Computed values

compound & space group & case & experimental value & theory & volume [Å³ per atom] \\
\hline
Ba2Sn3O8 & P63mc & - & - & r²SCAN & 17 \\
rhombohedral Bi$_3$AsTe$_6$ & R3m, rhombohedral & - & - & r²SCAN & 35 \\
tetragonal Zn$_2$SiTe$_4$ & I-4, tetragonal & - & - & HSEsol & 29 \\
orthorhombic YCuSi$_2$ & Cmcm, orthorhombic & - & - & r²SCAN & 17 \\
cubic Ru$_2$MnAl & Fm-3m, cubic & - & - & r²SCAN & 13 \\
rhombohedral aluminum selenate (Al$_2$(SeO$_4$)$_3$) & R-3, rhombohedral & - & - & r²SCAN & 13 \\
orthorhombic Ba$_5$Bi$_3$F & Pnma, orthorhombic & - & - & r2SCAN+rVV10 & 40 \\
rhombohedral Ni$_2$FeTi$_3$(PO$_4$)$_6$ & R3, rhombohedral & - & - & r2SCAN+U & 12 \\
CoCr2Se4 & C2/m & - & - & r²SCAN & 19 \\
tetragonal NiRhGe$_4$ & P4/mmm, tetragonal & - & - & r²SCAN & 16 \\
Ca4Au3Sb & I4/mmm & - & - & r2SCAN+rVV10 & 24 \\
Ni2Te & P4/nmm & no spin & - & r2SCAN+rVV10 & 15 \\
rhombohedral SrTi(BO$_3$)$_2$ & R-3, rhombohedral & - & - & HSE & 11 \\
tetragonal Fe$_2$CoAl & P4/nmm, tetragonal & - & - & r²SCAN & 12 \\
tetragonal strontium stannate & - & - & SrSnO3 (Pnma): volume = 13.07 Å³/atom (diffraction) & r2SCANh & 13 \\
trigonal PdAuTl$_2$ & P-3m1, trigonal & - & - & r²SCAN & 23 \\